Co2MnGe (Fm-3m)
functional: r2SCAN meta-GGA
magnetization: 1.27 T
degree of spin polarisation at the Fermi energy: 80 %
experiment: saturation magnetisation = 1.307 T (bulk)

orthorhombic TiGdO3
functional: r²SCAN+U
magnetization: 1.18 T
experiment: saturation moment per atom = 1.2 μB (single crystal, magnetometry)